Calculations on Mg₄Si₃GeN₈ [P1, no. 1] with PET-MAD-S 1.6 (machine-learned potential) yield an E_f of -1.23 eV/atom. With mBEEF, we obtain for LaPdAuAg [R3m] an E_f of -0.66 eV/atom. With GGA-PBEsol, we obtain for WS [P-6m2] a min. optical phonon freq. at Γ (imag. as negative) of 287.2 cm-1. Calculations on In₂BNP₂ [Cm, no. 8] (-2.25% uniaxial strain along [001], other dimensions held) with r²SCAN yield an average nearest-neighbor distance of 1.923 Å, a min. In–1NN distance of 2.188 Å and a longest In–X distance (X = first-shell neighbor) of 2.199 Å. Calculations on La₅NaS₈ [I4̄, no. 82] with SCAN yield a theoretical electronic band gap of 2.37 eV. Calculations on LaAg2SnGe [I4mm] with r2SCAN+SOC yield an atomic volume of 22.8 A^3/atom. With GGA-PBEsol, we obtain for Cs₂AuBr [Cmcm, no. 63] an E_f of -1.05 eV/atom. Calculations on AgAl₇ [Cmmm, no. 65] (on the lattice of CuAl7) with r²SCAN yield a ρ(300 K) of 5.1 uOhm cm. Calculations on CoIr₂ [P3̄m1, no. 164] with r²SCAN yield an electronic density of states near the Fermi level (within about 0.4 eV) of 1.033 states/eV per atom, a spin polarization near E_F of -16.75 %, a maximum zone-centre vibrational frequency of the computational cell of 275.9 cm-1 and a maximum local spin moment of 1.902 Bohr magnetons. Calculations on LiCu₂BiS₄ [I4̄2m, no. 121] (+1.5% biaxial strain in the (001) plane, other dimensions held) with r²SCAN (remark: without LO-TO splitting) yield a highest Γ-point phonon frequency of 369 cm-1. With r²SCAN, we obtain for MnIr₃ [P4/mmm, no. 123] (+2.25% biaxial strain in the (110) plane) (remark: not the ground state) an atomic volume of 14.4 A^3/atom. Calculations on Mg₈SeSTe₆ [Pm, no. 6] (-2% uniaxial strain along [010]) with HSE yield a length of lattice vector a of 7.268 Å, a cell length b of 8.748 Å, a lattice constant c of 7.788 Å, a ρ of 3.592 g/cc, an average nearest-neighbor distance of 2.621 Å and a min. Se–1NN distance of 2.577 Å. With HSE, we obtain for MgNb₂Ru₃ [P4/mmm, no. 123] (remark: without LO-TO splitting) a highest Γ-point phonon frequency of 348 cm-1. Calculations on SrNiZnAl₂ [I4mm, no. 107] with PET-OMat-S (machine-learned potential) (remark: without LO-TO splitting) yield a highest Γ-point phonon frequency of 284 cm-1. Calculations on hcp Au [P6₃/mmc, no. 194] (+0.5% uniaxial strain along [11-20]) with HSE12s (remark: doubtful: the k-mesh, or the interpolation on it, may be too coarse) yield a min. optical phonon freq. at Γ (imag. as negative) of 46.54 cm-1. With r2SCAN+rVV10, we obtain for FeGa₂S₄ [P3̄m1, no. 164] (remark: without LO-TO splitting) a highest Γ-point phonon frequency of 452 cm-1. Calculations on GeSe [P2₁/m, no. 11] (on the lattice of SnSe) with HSE yield a theoretical electronic band gap of 1.39 eV. As measured, unstrained GeSe (Pnma) has a band gap of 1.0 eV (single crystal, optical absorption). Calculations on Th₃Te₃H₃IBr₂ [Cm, no. 8] (on the lattice of Th3Se3H3IBr2) with vdW-DF-cx yield a theoretical lowest direct bandgap of 1.950 eV. With LDA (VWN), we obtain for CaNiGa₂ [Cmcm, no. 63] an electronic density of states near the Fermi level (within about 0.2 eV) of 0.466 states/eV per atom. With mBEEF, we obtain for AgY₂AsTe₂ [I4̄m2, no. 119] an E_f of -1.05 eV/atom. Calculations on CdGeBr₆ [R3̄, no. 148] (on the lattice of CdSiBr6) with r²SCAN yield a min. optical phonon freq. at Γ (imag. as negative) of 47.96 cm-1. Calculations on GeSi₁₀C [P3m1, no. 156] with r²SCAN yield an atomic volume of 18.7 A^3/atom. With r²SCAN, we obtain for LiMgPtAs [F4̄3m, no. 216] a Hill-averaged Poisson ratio of 0.381. With LDA, we obtain for CsKH2O2 [P1] (remark: doubtful: the cell and its end members may not have kept one structure) a CsHO–KHO mixing energy (Cmc21 endmembers as reference) of 29.77 meV atom⁻¹.